Calculated properties

HSE06 gives rhombohedral VTaW2C4 in R-3m, rhombohedral a volume of 10.1 Å³/atom.
r2SCAN predicts that monoclinic Ga2Li2Se3Te in C2, monoclinic has a volume of 24.9 Å³/atom.
SCAN+rVV10 predicts that cubic BiHf3 in Pm-3n, cubic has a volume of 21.6 Å³/atom.
MACE-MPA-0 (machine-learned potential) predicts that monoclinic Hf2Na2O5 in C2/m, monoclinic has a volume of 16.7 Å³/atom.
r2SCAN predicts that AgInS2 in C2/m has a volume of 24.0 Å³/atom. When AgInS2 (R-3m) is measured, the volume is 19.76 Å³/atom (diffraction).
LDA gives tetragonal ZnRb2H4 in I4/mmm, tetragonal a volume of 14.7 Å³/atom.
MACE-MPA-0 (machine-learned potential) gives Heusler Co2MnSi (+3% biaxial strain in the (110) plane) a volume of 11.5 Å³/atom. As measured, unstrained Co2MnSi (Fm-3m) has a volume of 11.09 Å³/atom (diffraction).
PET-MAD-S 1.6+D3(BJ) (machine-learned potential) gives Li2CaMgBr4Cl2 in P1 a volume of 24.1 Å³/atom.
HSEsol gives tetragonal CdTl2F4 in I4/mmm, tetragonal a volume of 18.6 Å³/atom.
MS-PBEl predicts that orthorhombic GaBAsSb in I212121, orthorhombic has a volume of 20.5 Å³/atom.
PBEsol gives hexagonal AlMo2TiC2 in P63/mmc, hexagonal a volume of 11.9 Å³/atom.
r2SCAN predicts that monoclinic WPb2O5 in C2/c, monoclinic has a volume of 15.0 Å³/atom.